monoclinic W₄Mo₂Ir₃Ag₃ (Pm, No. 6) / rSCAN / cell volume per atom: 15 Å^3/atom
stannite Cu₂CdGeSe₄, biaxial ε_∥ = -2.4%, (001) plane / r²SCAN / calculated bandgap: 0.2 eV [experimental value: unstrained Cu2CdGeSe4 (I-42m): band gap = 1.29 eV (300 K)]
γ-CuTi-type TiAg / PBE / cell volume per atom: 18 Å^3/atom [experimental value: TiAg (P4/mmm): volume = 17.17 Å³/atom (diffraction)]
monoclinic Ge₃C (P2/m, No. 10) / PBEsol (remark: doubtful: it includes the strain energy of another functional's geometry) / formation enthalpy: 0.5 eV atom⁻¹
monoclinic Co₃Ni₃Sn₄TeS₃ (Cm, No. 8), -0.8% [010] uniaxial strain / r²SCAN / density of electronic states g(E) within roughly 0.4 eV on either side of the Fermi level: 0.600 states/eV per atom
trigonal Cu₂InAlO₄ (P3̄m1, No. 164), biaxial ε_∥ = +0.8%, (0001) plane / PBEsol / strain energy: 0.862 meV atom⁻¹ / average in-plane normal stress (+ tensile, − compressive): 1.776 GPa
orthorhombic Ru₂CoNiAl₄ (Cmmm, No. 65), biaxial ε_∥ = -1%, (001) plane / PBEsol / cell volume per atom: 12 Å^3/atom
GeHfO2S (P4/mmm) / AM05 / cell volume per atom: 16 Å^3/atom